First-principles data

[r²SCAN+rVV10] orthorhombic Tl2Cu3Pd2PtO8 [#25]: theoretical band-gap energy = 0.0 eV
[DFT (PBE)] tetragonal Li2CrO4 [#121]: volume per atom = 13 Å^3/atom [expt.: Li2CrO4 (R-3): volume 12.68 Å³/atom (diffraction)]
[DFT (r2SCAN)] trigonal BaZn2Sb2 [#164], no spin: formation energy from the elements = -0.6 eV/atom
[r²SCAN+rVV10] orthorhombic BaSnS3 [#62]: magnetization M = 0.0 μ_B/atom
[r²SCAN+U] NiMnF6 [R-3]: bulk modulus B = 40 GPa
[r²SCAN, harmonic] monoclinic Ra2AgO3 [#12]: softest optical mode frequency at the Γ point (r2SCAN, negative for an unstable mode) = 58 cm^-1, highest zone-centre mode frequency from r²SCAN, neglecting LO–TO splitting = 496 cm^-1, DFT (r2SCAN) frequency of the lowest-lying period-doubling lattice mode (imaginary taken as negative) = 33 cm^-1, r2SCAN most negative phonon frequency (0 if no imaginary modes) = 0 cm^-1, r²SCAN maximum phonon frequency ω_max = 526 cm^-1, r²SCAN mean phonon frequency = 198 cm^-1
[hybrid DFT (HSE06)] trigonal LiTl2IrF6 [#164]: theoretical band-gap energy = 3.9 eV
[r²SCAN+U] CrNbVO6 [Cmmm]: volume per atom = 10 Å^3/atom
[hybrid DFT (HSE06)] ThOTe [P4/nmm]: theoretical direct gap Eg^dir = 0.89 eV [expt.: optical gap 1.45 eV (at an unstated temperature, by optical absorption, on a single crystal)]
[DFT (PBE)] monoclinic LiSi2N3 [#9]: magnetization M = 0.0 μ_B/atom
[DFT (PBE)] tetragonal Ni9Ga [#83], no spin: formation energy from the elements = -0.1 eV/atom
[DFT (PBE)] rhombohedral Nb9C8S2 [#166]: magnetization M = 0.0 μ_B/atom
[r²SCAN+U] monoclinic K2CoVO4(OH) [#9]: largest local moment = 2.48 μ_B, μ0M = 0.00 T, magnetic energy difference ΔE = E_other − EFM (lowest-energy other order) = -23 meV per magnetic atom
[r²SCAN+rVV10] Ba2P2Se6 [P21/c]: ρ = 4.70 g/cm³, energy relative to competing phases = -72 meV/atom, cohesive energy Ec = 3.99 eV/atom
[an optimally tuned hybrid (PBE-based, with a spin-orbit correction)] monoclinic Sr2BiTaO6 [#14]: theoretical difference between the minimum direct gap and the fundamental gap with the optimally tuned hybrid functional = 0.10 eV
[DFT (r2SCAN)] tetragonal CeEuN2 [#123]: formation energy from the elements = -1.5 eV/atom